compound & symmetry & system & functional & remark & result & observed \\
\hline
YGaN2 & P3m1 & at 3 GPa & DFT-PBE & - & unit-cell parameter a 3.532 angstrom; c 5.477 angstrom; crystallographic density D$_{x}$ 5.237 g/cm3; average distance from each atom to its closest neighbor 2.031 angstrom; average of the 4 shortest interatomic distances from the Y site 2.201 angstrom & - \\
GaAlO$_{3}$ & #31 & biaxial ε$_{∥}$ = -0.5%, (001) plane & MACE-MPA-0 (machine-learned potential) & - & V/N 14.8 Å^3/atom & - \\
Ga3AlN4 & Pm & +2% biaxial strain in the (001) plane, other dimensions held & DFT-PBEsol & - & energy difference ΔE with respect to the unstrained lattice 12.23 meV atom⁻¹; mean in-plane stress (negative in compression) 8.581 GPa & - \\
Be$_{2}$ZnH$_{6}$ & #21 & - & DFT-r2SCAN & - & calculated energy gap 5.68 eV & - \\
TaNbW2Se8 & P-6m2 & - & vdW-DF-C09 & - & E$_{form}$ -0.70 eV per atom & - \\
AuAg$_{2}$Sb & #156 & - & DFT-PBE & - & lowest optical phonon frequency at Γ (imaginary shown as negative) 18.12 1/cm & - \\
GeSb$_{2}$Se$_{4}$ & #119 & - & DFT-r2SCAN & - & V/N 26.1 Å^3/atom & - \\
ordered Sn$_{0.2}$Si$_{0.8}$ & #12 & - & r²SCAN+SOC & - & bulk elastic modulus 82 GPa & - \\
L12 Ni3Fe & Pm-3m & - & DFT-PBEsol & - & V/N 10.6 Å^3/atom & volume 11.14 Å³/atom (diffraction) \\
lithium tantalate & #62 & - & HSE06@PBE & - & calculated direct band gap 4.491 eV & LiTaO3 (R3c): smallest direct gap 4.9 eV (298 K) \\
K$_{2}$TaNbO$_{6}$ & #123 & - & DFT-PBE & - & lowest optical phonon frequency at Γ (imaginary shown as negative) -203.8 1/cm & - \\
Mg$_{2}$ZnCl$_{6}$ & #12 & biaxial ε$_{∥}$ = +2%, (100) plane & WC & - & calculated direct band gap 4.626 eV & - \\
ordered K$_{0.8}$Na$_{0.2}$Cl & #12 & under biaxial strain of +2% in the (001) plane, other dimensions fixed & DFT-PBE & - & electron band mass 0.45 m_e & - \\
CoPtGeSi & #31 & - & DFT-PBE & - & calculated energy gap 0.00 eV & - \\
In$_{2}$GaAlN$_{4}$ & #6 & - & TPSS & - & harmonic average of the effective mass of holes over crystal directions 0.232 m_e & - \\
GeSi3O8 & C2/m & +0.5% biaxial strain in the (100) plane & DFT-PBE & - & electron band mass 0.41 m_e & - \\
silver chloride & #186 & - & B3PW91 & - & calculated energy gap 2.59 eV & AgCl (Fm-3m): band gap 3.25 eV \\
RhCo$_{4}$Ni & #156 & +0.75% uniaxial strain parallel to [1$\bar{1}$00] & PET-OMat-S (machine-learned potential) & - & V/N 11.6 Å^3/atom & - \\
ordered Hf$_{0.25}$Ti$_{0.75}$ & #123 & - & DFT-PBE & - & V/N 18.7 Å^3/atom & - \\
HInO$_{2}$ & #31 & -1.5% uniaxial strain parallel to [001] & DFT-PBEsol & - & electron band mass 0.23 m_e & - \\
cubic perovskite cesium lead chloride & - & biaxial ε$_{∥}$ = -0.8%, (111) plane & DFT-PBEsol & - & energy difference ΔE with respect to the unstrained lattice 0.378 meV atom⁻¹; mean in-plane stress (negative in compression) -0.180 GPa & - \\
MgCdSn$_{2}$O$_{6}$ & #146 & biaxial ε$_{∥}$ = -2%, (0001) plane & DFT-PBEsol & - & harmonic average of the effective mass of holes over crystal directions 1.944 m_e; energy difference ΔE with respect to the unstrained lattice 10.79 meV atom⁻¹; mean in-plane stress (negative in compression) -6.985 GPa & - \\
CaBe$_{2}$As$_{2}$ & #164 & -1% uniaxial strain parallel to [0001] & HSE06@PBE & - & calculated direct band gap 2.399 eV & - \\
orthorhombic lanthanum scandate & - & - & revTPSS & doubtful: it includes the strain energy of another functional's geometry & E$_{form}$ -3.57 eV per atom & - \\
stishovite (silica) & #136 & at a pressure of 8 GPa & DFT-PBEsol & without LO-TO splitting & highest Γ-point phonon frequency 959 1/cm & SiO2 (P42/mnm) at ambient pressure: highest zone-centre phonon 966.2 cm⁻¹ (Raman) \\
SnSi$_{5}$C$_{6}$ & #156 & - & DFT (LDA) & - & calculated energy gap 0.71 eV & - \\
Eu2CdZn & P4/mmm & at 1 GPa & RPBE & - & net magnetic moment μ 3.57 μ_B/atom & - \\
titanium disulfide & #164 & +2.25% strain along [11$\bar{2}$0], no Poisson relaxation & GFN1-xTB (tight binding) & doubtful: it relaxed to a cell whose proportions differ from the given one's by over 8% & calculated energy gap 0.00 eV & unstrained TiS2 (C6 (CdI2 type), P-3m1): optical gap 0.7 eV (298 K, near-stoichiometric, slightly Ti-rich) \\
K2CdSe2O6 & R-3m & - & MACE-MPA-0 (machine-learned potential) & - & V/N 17.2 Å^3/atom & volume 16.14 Å³/atom (298 K, diffraction) \\
4H-SiC & P63mc & +2.4% biaxial strain in the (0001) plane, other dimensions held & DFT-PBE & - & lowest optical phonon frequency at Γ (imaginary shown as negative) 190.4 1/cm; mean clamped-ion dielectric constant 7.265 & unstrained SiC (4-layer polytype, P63mc): electronic permittivity 6.78 (along c, fit to measured refractive indices) \\
AgCu$_{2}$AuSn$_{2}$ & #107 & - & PET-MAD-S 1.6 (machine-learned potential) & without LO-TO splitting & highest Γ-point phonon frequency 178 1/cm & - \\
GeSn3O4 & - & sheet & PW91 & - & electron affinity χ 2.77 eV & - \\